Simulation summary

[HSE06+D3] monoclinic coronene (C24H12) [P2_1/c], pressurized to 6 GPa: computed lowest direct bandgap = 2.901 eV [measured: C24H12 (P21/c): optical gap = 2.8 eV (film, 100 nm, electron energy-loss spectroscopy)]
[HSE06] α-sodium azide: computed lowest direct bandgap = 5.633 eV, median optical transition energy E_med = 7.214 eV